r²SCAN gives A15 Mo3Ir a volume of 15.3 Å³ per atom.
r²SCAN gives trigonal CoNiAs2 (space group P-3m1) a volume of 13.8 Å³ per atom.
Measurements on SrCd2Sb2 (P-3m1) find a volume of 30.04 Å³/atom (diffraction). r2SCAN+rVV10 gives SrCd2Sb2 (space group P-3m1) a volume of 30.2 Å³ per atom.
r²SCAN predicts that orthorhombic PbGe7O16 (space group Immm) has a volume of 9.9 Å³ per atom.
r2SCAN+rVV10 predicts that orthorhombic In5P3Te3 (space group Pmm2) has a volume of 29.9 Å³ per atom.
As measured, Mg3P2 (Ia-3) has a volume of 21.65 Å³/atom (diffraction). r2SCAN+rVV10 gives cubic Mg3P2 (space group Ia-3) (ISPIN = 1) a volume of 21.5 Å³ per atom.
Experimentally, ZnSe (F-43m) has a volume of 22.76 Å³/atom (diffraction). r²SCAN gives ZnSe a volume of 22.8 Å³ per atom.
r²SCAN predicts that orthorhombic Ra3LaMn2O8 (space group Amm2) has a volume of 15.4 Å³ per atom.
r²SCAN predicts that orthorhombic ErTa3C4 (space group Cmmm) has a volume of 11.9 Å³ per atom.
r²SCAN gives orthorhombic BiO(NO3) (space group Aem2) a volume of 13.6 Å³ per atom.
r²SCAN predicts that CuGeSbSe (space group R3m) has a volume of 24.4 Å³ per atom.
Experiment gives Mg3Nb6O11 (P-3m1) a volume of 11.80 Å³/atom (diffraction). GGA-PBEsol predicts that Mg3Nb6O11 (space group P-3m1) has a volume of 11.7 Å³ per atom.
Experimentally, LuBi2O4Br (P4/mmm) has a volume of 16.82 Å³/atom (diffraction). r2SCAN+rVV10 predicts that LuBi2O4Br (space group P4/mmm) has a volume of 16.9 Å³ per atom.
r²SCAN predicts that orthorhombic CrMn2AlB4 (space group Pmmm) (ISPIN = 1) has a volume of 8.3 Å³ per atom.
r²SCAN gives Cs(NO3)2 (space group C2/c) a volume of 16.9 Å³ per atom.
r²SCAN gives Ti2TaTl (space group P4/mmm) a volume of 18.6 Å³ per atom.
r2SCANh predicts that orthorhombic In2AlN3 (space group Cmc21) has a volume of 13.5 Å³ per atom.
Experimentally, Na2BaSi4 (Ima2) has a volume of 26.21 Å³/atom (296 K, diffraction). r²SCAN predicts that Na2BaSi4 (space group Ima2) has a volume of 26.3 Å³ per atom.
r²SCAN predicts that As2Se5 (space group P-1) has a volume of 32.4 Å³ per atom.
vdW-DF3-opt2 predicts that tetragonal Hf3Te2 (space group I4/mmm) has a volume of 24.4 Å³ per atom.
r²SCAN predicts that Ti2CF2 MXene has a volume of 11.5 Å³ per atom.
r2SCANh predicts that wurtz-stannite Cu2HgSiS4 has a volume of 19.2 Å³ per atom.
Experiment gives NiGe (Pnma) a volume of 13.40 Å³/atom (diffraction). r²SCAN gives NiGe (space group P213) a volume of 12.7 Å³ per atom.
HSE predicts that NaLa(CO3)2 (space group Pmc21) has a volume of 13.1 Å³ per atom.
r²SCAN predicts that rhombohedral Bi5Al3Br12 (space group R-3c) has a volume of 34.9 Å³ per atom.
DFT-LDA predicts that Sn2Sb2Te5 (space group P-3m1) has a volume of 30.5 Å³ per atom.
r²SCAN gives Ti3GaH (space group Pm-3m) a volume of 13.1 Å³ per atom.
In experiments on Pt2Te3 (R-3m), the volume is 23.54 Å³/atom (diffraction). r2SCAN+rVV10 predicts that rhombohedral Pt2Te3 (space group R-3m) has a volume of 24.1 Å³ per atom.
r²SCAN predicts that orthorhombic IrCdIn (space group Pmmm) has a volume of 21.2 Å³ per atom.
HSE gives rhombohedral Y3MoO6 (space group R-3) a volume of 14.0 Å³ per atom.
r²SCAN predicts that KInO2 (space group R-3m) has a volume of 14.5 Å³ per atom.
HSE gives monoclinic Ag3MgF6 (space group P21/c) a volume of 13.8 Å³ per atom.